Calculated properties

* ZrV3Si2Ge2 (Pm): DFT-PBEsol average distance from the V site to its 7 nearest neighbors 2.583 Å
* InAl3N4 (P3m1): DFT-r2SCAN volume per atom 11.6 Å³/atom
* NiAs-type CuSn (P63/mmc), P = 6 GPa: DFT-PBE volume per atom 18.1 Å³/atom [expt.: CuSn (P63/mmc) at ambient pressure: volume = 19.33 Å³/atom (diffraction)]
* HfNb2TiO8 (hafnium niobium titanium oxide) (Pm), P = 8 GPa: DFT-r2SCAN a-axis lattice constant 4.757 Å, b-axis length 3.012 Å, c lattice constant 9.450 Å, D_calc 6.623 g/cc, average nearest-neighbor distance ⟨dNN⟩ 1.974 Å, shortest O nearest-neighbour distance 1.928 Å
* CaCo2O12Si4 (C2): HSE03 theoretical band gap 2.46 eV
* InCl (indium chloride), 2D sheet, fixed InBr cell: DFT-PBE electron affinity χ 2.62 eV
* MnPTe3 (R-3): rev-vdW-DF2 theoretical band gap 0.00 eV
* ordered Sb2Se1.5Te1.5 (Pmn21), biaxial ε∥ = -0.5%, (010) plane: PET-MAD-S 1.6+D3(BJ) (machine-learned potential) strain energy 0.276 meV/atom, avg. in-plane stress (+ = tension) -0.275 GPa
* K2SeBr6 (Fm-3m): DFT-PBEsol electron effective mass m* 0.31 m_e
* Sr3MgSi8 (strontium magnesium silicide) (R32): SevenNet-0 (machine-learned potential) (remark: doubtful: it relaxed to a cell whose proportions differ from the given one's by over 8%; without LO-TO splitting) highest Γ-point phonon frequency 374 cm⁻¹
* YScAuGa (P-43m), at 1.5 GPa: DFT-PBEsol a-axis lattice constant 6.859 Å, D_calc 8.244 g/cc, average nearest-neighbor distance ⟨dNN⟩ 2.934 Å, shortest Y nearest-neighbour distance 2.924 Å, maximum distance from Y to its first-shell neighbors 3.017 Å, volume change -1.568 %
* BiO4P (Cmmm): DFT-r2SCAN ΔEf -1.34 eV/atom [expt.: BiO4P (monoclinic, P21/c): formation enthalpy = -1173 kJ/mol]